Simulation summary

Calculations on Tl3AlGa2S3Se3 (Cm) with PET-MAD-S 1.6+D3(BJ) (machine-learned potential) yield a bulk modulus B of 32 GPa.

With r2SCAN, we obtain for rock-salt gallium nitride (Fm3̄m, No. 225) a bulk modulus B of 246 GPa. In the lab, it shows a bulk modulus of 208 GPa (rock salt, high-pressure phase, bulk sample, high-pressure X-ray diffraction).

With PBEsol, we obtain for tetragonal AlScY₂O₆ (P4/mmm, No. 123) a bulk modulus B of 192 GPa.

Calculations on monoclinic Ru₃PdGe₄ (Pm, No. 6) with PET-OMat-S (machine-learned potential) yield a bulk modulus B of 164 GPa.

Calculations on orthorhombic In₃As₂Sb (Imm2, No. 44) with MACE-MPA-0 (machine-learned potential) yield a bulk modulus B of 46 GPa.

With PET-OMat-S (machine-learned potential), we obtain for Ge8Si7C (Cm) a bulk modulus B of 77 GPa.

Calculations on Y2InGaO6 (R3) with PBEsol yield a bulk modulus B of 163 GPa.

With MACE-MPA-0 (machine-learned potential), we obtain for rhombohedral lead metagermanate (R32, No. 155) a bulk modulus B of 126 GPa. As measured, PbGeO3 (Pm-3m) has a bulk modulus of 196 GPa (powder, Birch-Murnaghan fit to diamond-anvil-cell P-V data).